First-principles data

hexagonal NiMnGe ((0001) plane strained biaxially by -3%) was studied in LDA, where its magnetic moment equals 0.83 μB/atom. ordered Cd<sub>0.5</sub>Zn<sub>0.5</sub>S (space group P3m1) ((0001) plane strained biaxially by -1.5%) was studied in PBE (remark: doubtful), where its static dielectric constant equals 9.7. Sn<sub>2</sub>GePb (space group P3m1) (ε = -3% along [0001], all other strain components zero) was studied in SCAN (remark: doubtful), where its energy relative to the unstrained cell equals 8.735 meV/atom. Experiment gives LaTaO4 (Cmc21) a = 3.931, b = 14.793, c = 5.618 Å (diffraction, on the paper's own axes). Within PBE, orthorhombic lanthanum tantalate is found to have a lattice constant a of 3.972 Å, a lattice constant b of 14.99 Å, a lattice constant c of 5.665 Å, a density of 7.557 g/cm³, a mean distance to the nearest neighbour of 2.040 Å and a shortest distance from O to its first shell of neighbours of 1.926 Å. WSiC<sub>2</sub> (space group P6<sub>3</sub>mc) was studied in CHGNet 0.3.0 (machine-learned potential), where its volume equals 11.5 Å³/atom. Measurements on AlGaO3 (alloy, R-3c) find a band gap of 6.45 eV (film, XPS energy-loss onset). Within r²SCAN, AlGaO<sub>3</sub> (space group R-3) is found to have a computed smallest direct gap of 4.973 eV. Within MACE-MPA-0 (machine-learned potential), MgCd2S2Se (space group P3m1) (-0.8% biaxial strain in the (11-20) plane) is found to have an energy relative to the unstrained cell of 0.763 meV/atom and a mean in-plane stress, positive in tension of -0.575 GPa. Within PBE0@PBE, Ag2ZnSiSe4 (space group I-4) (+2% uniaxial strain along [100], other dimensions held) is found to have a computed band gap of 2.37 eV. ZrW<sub>2</sub>S<sub>6</sub> (space group P3m1) ((0001) plane strained biaxially by -1%) was studied in PBE+D3(BJ), where its strain normal to the (0001) plane equals 0.370 %. Within PBE+D3(BJ), 2H beta-gallium(II) selenide is found to have a lowest optical phonon at the zone centre (negative if imaginary) of 18.57 cm⁻¹. Al<sub>4</sub>TeSe<sub>2</sub>S (space group P3) (+2% biaxial strain parallel to (0001), zero out-of-plane strain) was studied in PBE+D3(BJ), where its computed band gap equals 1.08 eV. CdK<sub>6</sub>Te<sub>4</sub> (space group P6<sub>3</sub>mc) was studied in PBE+D3(BJ) (remark: doubtful: it includes the strain energy of another functional's geometry), where its formation energy equals -0.98 eV/atom. Within PBE, ZnSc<sub>2</sub>O<sub>4</sub> (space group R3m) is found to have a volume of 12.6 Å³/atom. Within r²SCAN, Li<sub>2</sub>BaSe<sub>2</sub> (space group I4/mmm) is found to have a bulk modulus of 40 GPa. ordered Al<sub>0.5</sub>Sc<sub>0.5</sub>N (space group P3m1) was studied in vdW-DF2, where its electron effective mass equals 0.43 m_e. ordered In<sub>0.8</sub>Ga<sub>0.2</sub>Sb (space group Imm2) (+2.4% shear, axes [010] and [100]) was studied in PBEsol, where its energy relative to the unstrained cell equals 0.829 meV/atom and its shear stress equals 0.347 GPa. Within PBE, Sn<sub>4</sub>Ag<sub>3</sub> (space group Amm2) (with the lattice vectors of Ag<sub>3</sub>In<sub>4</sub>) is found to have a computed band gap of 0.00 eV. BiAuTe<sub>2</sub> (space group P3m1) was studied in PBEsol, where its formation energy equals 0.07 eV/atom. Ga<sub>2</sub>YLaO<sub>6</sub> (space group I-42m) was studied in PBEsol, where its electron effective mass equals 0.77 m_e. ordered InP<sub>0.5</sub>As<sub>0.5</sub> (space group Cm) ((001) plane strained biaxially by +0.8%) was studied in CHGNet 0.3.0 (machine-learned potential), where its energy relative to the unstrained cell equals 0.426 meV/atom and its mean in-plane stress, positive in tension equals 0.274 GPa. SbNi<sub>2</sub>AlO<sub>6</sub> (space group R3) ((0001) plane strained biaxially by +1%) was studied in PBE, where its volume equals 10.4 Å³/atom. ThCr2Si2-type Rh<sub>2</sub>BaAs<sub>2</sub> (under uniaxial strain of +1% in the [100] direction) was studied in PET-MAD-S 1.6 (machine-learned potential), where its energy relative to the unstrained cell equals 0.661 meV/atom and its uniaxial stress, positive in tension equals 1.053 GPa. calcium iron hydride (Ca<sub>2</sub>FeH<sub>6</sub>) (space group Fm-3m) was studied in MACE-MPA-0 (machine-learned potential), where its formation energy equals -0.60 eV/atom. A 2D form of Sn<sub>3</sub>VS<sub>8</sub> was studied in PBEsol (remark: doubtful), where its lattice constant a equals 7.175 Å, its mean distance to the nearest neighbour equals 2.456 Å, its height between the outermost atoms equals 2.998 Å, its shortest distance from Sn to its first shell of neighbours equals 2.557 Å and its longest distance from Sn to its first shell of neighbours equals 2.570 Å. PbMg<sub>2</sub>Ca (space group P4/mmm) was studied in r²SCAN, where its density equals 4.418 g/cm³, its mean distance to the nearest neighbour equals 3.171 Å, its lattice constant a equals 4.079 Å, its lattice constant c equals 6.684 Å and its mean distance from the Ca site to its 14 nearest neighbours equals 3.592 Å. Within LAK, yttrium oxyselenide (Y<sub>2</sub>O<sub>2</sub>Se) (space group P-3m1) (under uniaxial strain of -2% in the [0001] direction) is found to have a hole mass (harmonic mean over directions) of 0.789 m_e, an energy relative to the unstrained cell of 4.054 meV/atom and a uniaxial stress, positive in tension of -3.347 GPa. ordered Ga<sub>1.5</sub>Al<sub>0.5</sub>O<sub>3</sub> (space group Cm) was studied in SevenNet-0 (machine-learned potential), where its formation energy equals -2.17 eV/atom. Within PBEsol, PbAu<sub>3</sub> (space group Fm-3m) is found to have a computed band gap of 0.00 eV. ordered Si<sub>0.5</sub>Ge<sub>0.5</sub> (space group Pm) was studied in PBE+D2, where its computed smallest direct gap equals 0.381 eV. GaInSc<sub>2</sub>S<sub>6</sub> (space group P-6m2) was studied in PBE (remark: doubtful: the gap is so narrow that the bands may be crossed or inverted), where its computed band gap equals 0.12 eV. In<sub>5</sub>AlSbAs<sub>5</sub> (space group Pm) was studied in PBE (remark: doubtful: it includes the strain energy of another functional's geometry), where its formation energy equals -0.23 eV/atom. Within PET-OMat-S+D3(BJ) (machine-learned potential), Ga<sub>4</sub>P<sub>2</sub>AsSb (space group Pm) is found to have a formation energy of -0.24 eV/atom.